Task: estimate the r2SCAN result for intermetallic YCoNi(011) surface [Imma, no. 74] (remark: perhaps lowered by a distortion).
Answer: surface energy per unit area 1.46 J/m^2

Q: What does diffusion Monte Carlo on cohesion (with LDA's fixed nodes) give for Ba3MgO4 (barium magnesium oxide) [Amm2, no. 38]?
A: The diffusion Monte Carlo cohesive energy is 4.87 eV/atom.

Q: What does r2SCAN give for InGaAsP [R3m]?
A: The shear modulus G is 39 GPa and the modulus of elasticity in tension is 97 GPa.

Task: estimate the HSE06, with r2SCAN's spin-orbit correction result for Hg2BeTe3 (mercury beryllium telluride) [Imm2, no. 44] (light: lamp, lifetime: 1, gap: HSE06, bands: semilocal).
Answer: calculated absorber band gap in the cell 0.73 eV

Task: estimate the r2SCAN result for the (111) surface of Co9S8 [Fm-3m].
Answer: surface energy per unit area 1.03 J/m^2

Task: estimate the r2SCAN result for Al2CS [R-3m].
Answer: calculated E_gap 1.89 eV

Task: estimate the the RPA on formation and cohesion (on r2SCAN's orbitals) result for ZrSeS [P3m1].
Answer: E_coh (RPA) 5.30 eV/atom

Experiment gives Ni2MnSn (Fm-3m) a volume of 13.85 Å³/atom (diffraction).
Task: estimate the r2SCAN result for Heusler Ni2MnSn [Fm-3m, no. 225].
Answer: volume per atom 13.6 A^3/atom